1. alpha-Ti [P63/mmc, hexagonal]: PBEsol electronic density of states near the Fermi level (within about 0.2 eV) 1.065 states/eV per atom, mean Fermi velocity ⟨v_F⟩ 2.757 10⁵ m/s, Drude plasma energy ħω_p averaged over directions 3.971 eV, free-carrier plasma energy in the ab plane 3.939 eV, c-axis Drude plasma frequency 4.035 eV, orientationally averaged ρλ figure of merit 11.25 10⁻¹⁶ Ω m²; vs measured: plasma energy = 2.52 eV (Drude fit by eye to infrared optical constants)